{"compound": "nevskite (BiSe)", "space_group": "P-3m1", "system": "+1.5% biaxial strain in the (0001) plane", "method": "PBE+D3(BJ)", "(0001) out-of-plane strain [%]": -1.766}
{"compound": "In6AlGaS8", "space_group": "#38", "system": "+2.4% equibiaxial strain in (010)", "method": "r²SCAN", "length of lattice vector a [angstrom]": 11.49, "unit-cell parameter b [angstrom]": 11.40, "length of lattice vector c [angstrom]": 6.440, "ρ_calc [g cm⁻³]": 4.099, "nearest-neighbor distance averaged over all atoms [angstrom]": 2.479, "minimum first-shell distance around Ga [angstrom]": 2.290}
{"compound": "Hf3TiS8", "space_group": "#25", "method": "HSE06+D3(BJ)", "calculated band-gap energy [eV]": 1.68}
{"compound": "TiSiO4", "space_group": "#216", "method": "HSE", "calculated smallest direct gap [eV]": 5.902}
{"compound": "Mg2GaAl3O8", "space_group": "#12", "method": "GGA-PBE", "volume per atom [Å³/atom]": 9.8}
{"compound": "In4PN3", "space_group": "#215", "method": "PBE+D3(BJ)", "calculated band-gap energy [eV]": 0.00}
{"compound": "Al3PN2", "space_group": "#36", "method": "GGA-PBEsol", "remark": "doubtful", "directionally averaged hole effective mass (harmonic mean) [m_0]": 0.996}
{"compound": "AuMnV2O7", "space_group": "#5", "method": "optB88-vdW", "largest local magnetic moment (spin contribution) [μ_B]": 3.480}
{"compound": "Ru3Cu4Al3", "space_group": "#6", "method": "DFT-LDA", "N(E) within ~0.2 eV of E_F [states/eV per atom]": 0.491}
{"compound": "BiAsSeTe2", "space_group": "#160", "method": "optB88-vdW", "volume per atom [Å³/atom]": 31.3}
{"compound": "Au2O", "space_group": "#224", "method": "GGA-PBEsol", "K_0 [GPa]": 119}
{"compound": "MnCo2Pd5", "space_group": "Pm", "method": "GGA-PBEsol", "volume per atom [Å³/atom]": 13.5}
{"compound": "Al3GaO6", "space_group": "#146", "method": "r²SCAN", "remark": "doubtful: it includes the strain energy of another functional's geometry", "formation energy [eV/atom]": -3.05}
{"compound": "BaSiCS", "system": "two-dimensional structure", "method": "WC", "remark": "doubtful", "E_vac − E_CBM [eV]": 4.96}
{"compound": "Li2TiMoO6", "space_group": "P4/mmm", "system": "at 5 GPa", "method": "GGA-PBE", "calculated band-gap energy [eV]": 0.00}
{"compound": "Sn2GeSi", "space_group": "#24", "method": "PET-OMat-S (machine-learned potential)", "volume per atom [Å³/atom]": 28.7}
{"compound": "SrAg2Si2", "space_group": "#139", "system": "P = 2 GPa", "experiment": "SrAg2Si2 (I4/mmm) at ambient pressure: volume 20.11 Å³/atom (diffraction)", "method": "DFT-LDA", "volume per atom [Å³/atom]": 18.7}
{"compound": "Ti3VSi2Ge2", "space_group": "#47", "system": "P = 12 GPa", "method": "GGA-PBE", "longest center-to-vertex distance in the Ti coordination polyhedron [angstrom]": 2.853, "volume change [%]": -8.001}
{"compound": "InBPSb", "space_group": "R3m", "method": "PBE+D3(BJ)", "volume per atom [Å³/atom]": 22.0}
{"compound": "WNbCN", "space_group": "P4/mmm", "method": "GGA-PBEsol", "N(E) within ~0.2 eV of E_F [states/eV per atom]": 0.553}
{"compound": "Pb2TiRuO6", "space_group": "#25", "system": "(001) plane strained biaxially by +1.6%, remaining dimensions unchanged", "method": "vdW-DF-cx", "largest local magnetic moment (spin contribution) [μ_B]": 0.409}
{"compound": "HfSe2", "space_group": "#122", "experiment": "HfSe2 (P-3m1): band gap 1.31 eV (20 K, transmittance and thermoreflectance)", "method": "GLLB-SC", "calculated band-gap energy [eV]": 3.52}
{"compound": "Al3TaO7", "space_group": "C2221", "method": "GGA-PBEsol", "calculated smallest direct gap [eV]": 2.954}
{"compound": "BaSb2", "space_group": "#65", "method": "PET-OMat-S (machine-learned potential)", "relative energy vs. the P21/m polymorph [meV atom⁻¹]": 80.16}
{"compound": "NaCl-type YSb", "method": "r²SCAN", "N(E) within ~0.2 eV of E_F [states/eV per atom]": 0.110}
{"compound": "B2 ErZn", "system": "ε_[110] = -2%, uniaxial", "method": "GGA-PBEsol", "net magnetic moment μ [μ_B/atom]": 1.20}
{"compound": "Mn3CoCu2Al6", "space_group": "#123", "system": "P = 10 GPa", "method": "GGA-PBEsol", "N(E) within ~0.4 eV of E_F [states/eV per atom]": 0.498, "spin polarization near the Fermi level [%]": -38.95, "largest local magnetic moment (spin contribution) [μ_B]": 1.827}
{"compound": "CaPbTi2O6", "space_group": "#99", "method": "MACE-MPA-0 (machine-learned potential)", "formation energy [eV/atom]": -2.86}
{"compound": "BiGa2N3", "space_group": "Imm2", "method": "GGA-PBEsol", "lowest optical-branch frequency at the BZ center (negative for an imaginary mode) [cm^-1]": 81.63}
{"compound": "CoNi2TeO6", "space_group": "#146", "method": "GGA-PBE", "formation energy [eV/atom]": -0.80}
{"compound": "natrite (Na2CO3)", "system": "(010) plane strained biaxially by +3%, remaining dimensions unchanged", "method": "GGA-PBE", "strain energy [meV atom⁻¹]": 4.747, "half-trace of the in-plane stress tensor (compression negative) [GPa]": 2.282}
{"compound": "lonsdaleite (C)", "space_group": "#194", "experiment": "volume 5.56 Å³/atom (diffraction)", "method": "GGA-PBEsol", "volume per atom [Å³/atom]": 5.6}